SevenNet-0 (machine-learned potential) predicts that O substituting for P (next to 1 Si and 3 Zn) in ZnSiP2 (R3m) (1 in 14) has a substitution energy of -2.8 eV.
r2SCAN predicts that SiC (silicon carbide) (C2/m, monoclinic) has a shortest distance between two atoms of 1.606 Å.
SevenNet-0 (machine-learned potential) predicts that a neutral missing Sn atom (next to 3 Ge and 1 Si) in Sn2SiGe7 (Cm, monoclinic) (30-atom supercell, elemental reference states) has a defect formation energy of 1.3 eV.
r2SCAN predicts that a Bi dopant on a Si site in Ge4Si (I-4m2, tetragonal) (1/6 substitution) has a lattice constant a of 4.021 Å, a lattice constant c of 28.34 Å, a mean distance from the doped site to its 4 nearest neighbours of 2.722 Å and a change in volume per atom of 3.161 %.
HSE06 gives the (11-20) surface of GaAlN2 (R3m) (9.4 Å film) an electron affinity of 3.0 eV.
r2SCAN predicts that Pt (platinum) has a bulk modulus of 274 GPa. In the lab, Pt (Fm-3m) shows a bulk modulus of 278 GPa.
LDA predicts that a neutral missing Mg atom (site 3 of 4) in Mg4GeSiO8 (Ima2, orthorhombic) (28-atom supercell, elemental reference states) (remark: doubtful: it includes the strain energy of another functional's geometry) has a defect formation energy of 9.3 eV.
optB88-vdW gives a sheet of SnSSe (P2/m) (5 layers) an electron affinity of 5.6 eV.
PBE gives the rocksalt cadmium sulfide(110) surface (Fm-3m, cubic) (thickness t = 13.3 Å) (remark: doubtful: it includes the strain energy of another functional's geometry) a surface energy of 0.6 J/m2.
HSE06@PBE predicts that the SrBaO4(100) surface (Pmn21, orthorhombic) (thickness t = 7.6 Å) has a calculated smallest direct gap of 3.915 eV.
PBE predicts that a neutral missing Se atom in stannite copper cadmium tin selenide (32-atom supercell, elemental reference states) (remark: doubtful: it includes the strain energy of another functional's geometry) has a defect formation energy of 1.4 eV.
SevenNet-0 (machine-learned potential) gives a Bi dopant on a Sn site in SnInCo3S2 (R-3m, rhombohedral) (1/4 substitution) a substitution energy of 0.6 eV.